According to PBEsol, a sheet of TaS2 (under +4% of biaxial strain in its plane) has an E_vac − E_F of 6.07 eV.
At the r²SCAN+D3(BJ) level, a 2D sheet of Ga3P3H2 in R3m, No. 160 (1L) (remark: doubtful: it includes the strain energy of another functional's geometry) shows a ΔH_f of -0.26 eV/atom.
At the LDA level, a 2D sheet of TiSSe in P3m1, No. 156 (1L) (remark: doubtful) shows an E_vac − E_F of 5.73 eV.
At the rVV10 level, the (010) face of ordered Si0.5Ge0.5 in Pmm2, No. 25 (hydrogen-terminated film, 5.9 Å thick) shows a calculated lowest direct bandgap of 1.556 eV.
According to LDA, the (100) face of TaW intermetallic in Cmmm, No. 65 (11.1-Å-thick slab) has a surface energy γ of 3.94 J m⁻².
According to PBEsol, ordered In0.2Al0.5Ga0.3N in Pm, No. 6 has a mean interatomic distance between aluminum and its 6 nearest neighbouring atoms of 2.075 Å and a mean interatomic distance between gallium and its 6 nearest neighbouring atoms of 2.098 Å.
According to LDA, alpha-Ti2O3 has a density of states within about 0.4 eV of the Fermi energy of 0.499 states/eV per atom.
According to LDA, the (101) face of CoNiSi4 (cobalt nickel silicide) in P4/mmm, No. 123 (12.4-Å-thick slab) has an E_vac − E_F of 5.05 eV.
According to PBE, Cd at the Al position (6-fold site) in sillimanite (Al2SiO5) (site fraction 1/8) has a calculated width of the largest electronic gap close to E_F of 4.152 eV and a calculated E_gap (HOMO-LUMO) of 0.000 eV. Experimentally, undoped Al2SiO5 (Pnma) has a band gap of 9.1 eV (single crystal, XPS valence edge plus core-level electron energy loss onset).
At the PBE level, the (100) face of Zr2Ni2In intermetallic in P4/mbm, No. 127 (10.8-Å-thick slab) shows an E_vac − E_F of 3.66 eV.
According to PBE, silver subfluoride (Ag2F) in P-3m1 has a V/N of 15.5 A^3/atom. Measurements on it find a volume of 14.56 Å³/atom (diffraction).
At the LDA level, a 2D sheet of MoSTe in R3m, No. 160 (1L) shows an energy of cleavage of 0.34 J m⁻².
According to PBE, HfC (hafnium carbide) in Immm, No. 71 has a V/N of 12.5 A^3/atom.
According to PET-OMat-S (machine-learned potential), Cs3K3ZnSe4 in P63mc has a B_0 of 16 GPa.
According to PBE, In3NPAs in P3m1 has a density of states within about 0.2 eV of the Fermi energy of 0.117 states/eV per atom.
According to LDA, the (100) face of matlockite PbFCl (6.0-Å-thick slab) has a mean nearest-neighbour distance of 2.560 Å, a vertical distance between the film's topmost and bottommost nuclei of 4.083 Å and a minimum distance between any two atoms of 2.300 Å.
According to PBE, the (100) surface of PtNiGe2 in Pmn21 (5.4 Å film) has a density of states within about 0.2 eV of the Fermi energy of 0.587 states/eV per atom.
According to LDA, the (11-20) face of ordered Hg0.5Zn0.5Se in P3m1, No. 156 (6.2-Å-thick slab) (remark: doubtful: it includes the strain energy of another functional's geometry) has a surface energy γ of 0.33 J m⁻².
According to HSE06@PBE, the (100) face of Ga2AlSb3 (gallium aluminum antimonide) in Imm2, No. 44 (4.4-Å-thick slab) has a calculated lowest direct bandgap of 1.919 eV.
At the PBEsol level, In3GaN4 in R3m shows a calculated E_gap of 0.00 eV.
At the PBE level, LaCrSb3 (lanthanum chromium antimonide) in Pbcm, No. 57 shows a lattice parameter a of 13.33 Å, a cell parameter along the b axis of 6.295 Å and a lattice parameter c of 6.181 Å. Experiment gives it a = 13.266, b = 6.188, c = 6.1 Å (orthorhombic Pbcm, on the paper's own axes).
According to PBE, BeGa2Ti3 in P-3m1 (remark: doubtful: it includes the strain energy of another functional's geometry) has a ΔH_f of -0.24 eV/atom.
At the PBE level, YAl5N6 in C2/m shows a ΔH_f of -1.14 eV/atom.
At the HSE06@PBE level, PbCdSe2 in Pmn21 shows a calculated E_gap of 1.10 eV.